DFT results

## Zr6IrBiSb (P-6)
PET-OMat-S (machine-learned potential) results
V/N: 22.4 Å3/atom

## SnHg3S4 (I-42m)
PET-OMAD-S (machine-learned potential) results
V/N: 27.1 Å3/atom

## BiRaO2I (Cmcm)
r2SCAN results
V/N: 27.0 Å3/atom

## GaNaSi (P6_3/mmc)
SevenNet-0 (machine-learned potential) results
V/N: 23.5 Å3/atom

## V2Fe4Ni3Pt3 (I4/mmm)
PBEsol results
V/N: 12.3 Å3/atom

## IrBa2O3 (Immm)
PET-MAD-S 1.6 (machine-learned potential) results
V/N: 17.5 Å3/atom

## ZrSnO4 (I-4m2)
r2SCAN results
V/N: 14.1 Å3/atom

## V2GeO6 (C2/m)
r2SCAN results
V/N: 10.2 Å3/atom

## corundum-type vanadium sesquioxide
r2SCAN results
V/N: 10.1 Å3/atom
experiment: volume = 9.91 Å³/atom (diffraction)

## CaMnOS (Cmc21)
PBEsol results
remark: not the ground state
V/N: 17.8 Å3/atom

## Ga6Se3S2 (C2/m)
MACE-MPA-0 (machine-learned potential) results
V/N: 21.2 Å3/atom

## MgCd2Se2Te (P3m1)
HSE06 results
V/N: 30.1 Å3/atom

## Co2ScYMg3 (C2/m)
r²SCAN+rVV10 results
V/N: 20.1 Å3/atom

## europium(II) iodide (Pnma)
PBEsol results
V/N: 39.2 Å3/atom
experiment: volume = 41.82 Å³/atom (293 K, diffraction)

## VPtB (Cmcm)
SevenNet-0 (machine-learned potential) results
V/N: 11.5 Å3/atom

## ordered GaSb0.5As0.5 (Cmmm)
CHGNet 0.3.0 (machine-learned potential) results
V/N: 28.0 Å3/atom